Simulation summary

Compound; Space group; System; Functional; Remark; Result; measured
tetragonal Co₂B; I4/mcm, tetragonal; -; revPBE; -; magnetic moment 0.7 μB/atom; saturation moment per atom = 0.507 μB (printed per 3d atom)
rhombohedral MnPSe₃; R3̄, rhombohedral; -; vdW-DF3-opt2; -; mean atomic volume 23 Å^3/atom; -
monoclinic OsO₄; C2/c, monoclinic; -; vdW-DF2; -; mean atomic volume 17 Å^3/atom; OsO4 (C2): volume = 16.43 Å³/atom (diffraction)
ZB GaAs; -; -; r2SCAN+D3; -; ε(0) 13; static permittivity = 12.9 (4 K, infrared optical data)
cubic BAs; F-43m; -; RPBE; -; a-axis length 4.841 Å; a = 4.774 Å (zinc blende, single crystal, 100 K, single-crystal XRD)
rock-salt BaSe; Fm-3m; on the r2SCAN+rVV10 structure; r2SCAN+rVV10 with independent particles and r2SCAN+rVV10's gap, at 589 nm; -; "refr. index 2.46; Δn 0.000"; refractive index = 2.26 (at 589 nm)
cubic Na₂WO₄; -; -; RPBE; -; a-axis length 9.422 Å; a = 9.13 Å (298 K, time-of-flight neutron powder diffraction)
NaCl-type YbP; -; -; optB86b-vdW; -; mean atomic volume 22 Å^3/atom; volume = 21.39 Å³/atom (diffraction)
tetragonal AgGaS₂; -; -; DFT-PBE; -; mean atomic volume 22 Å^3/atom; volume = 21.30 Å³/atom (diffraction)
RbCoF3; Pm-3m; -; r2SCAN+rVV10; "the highest of several; with PBEsol+U's ε∞"; long-wavelength LO phonon frequency ωLO 482 cm⁻¹; -
ferroelectric NaNO₂; -; -; PET-MAD, harmonic, on a structure that the potential relaxed and DFT didn't; without LO-TO splitting; highest optical phonon frequency at Γ 1326 cm⁻¹; highest zone-centre phonon = 1320 cm⁻¹ (ferroelectric, 298 K, A1 internal mode nu1, only TO modes listed)
Ba2SmInTe5; Cmc21; on the r2SCAN+rVV10 structure; PBEsol-1/2; 4f levels left out; theoretical energy band gap 1.4 eV; -